{"formula": "WVO₄", "sg": "I4₁md", "case": "+3% [100] uniaxial strain", "xc": "DFT-PBEsol", "volume [Å³/atom]": 10.5}
{"formula": "AgCd₂AlS₄", "sg": "I4̄2m", "xc": "SevenNet-0 (machine-learned potential)", "volume [Å³/atom]": 24.0}
{"formula": "CsRb₃Gd₄O₈", "sg": "R3̄m", "xc": "DFT-HSE06", "volume [Å³/atom]": 18.1}
{"formula": "Hf2NbB4", "sg": "Immm", "xc": "DFT-r2SCAN", "volume [Å³/atom]": 11.2}
{"formula": "antimony trisulfide", "sg": "P2₁/m", "xc": "rev-vdW-DF2", "volume [Å³/atom]": 24.9, "measured": "Sb2S3 (Pnma): volume = 24.36 Å³/atom (diffraction)"}
{"formula": "TaTi₄W₅", "sg": "P4/mmm", "xc": "DFT-r2SCAN", "volume [Å³/atom]": 16.1}
{"formula": "UPdPt₄", "sg": "F4̄3m", "xc": "DFT-PBEsol", "volume [Å³/atom]": 16.8}
{"formula": "D03 Cu₃Al", "case": "-0.75% (110) biaxial strain", "xc": "SevenNet-0 (machine-learned potential)", "volume [Å³/atom]": 12.3}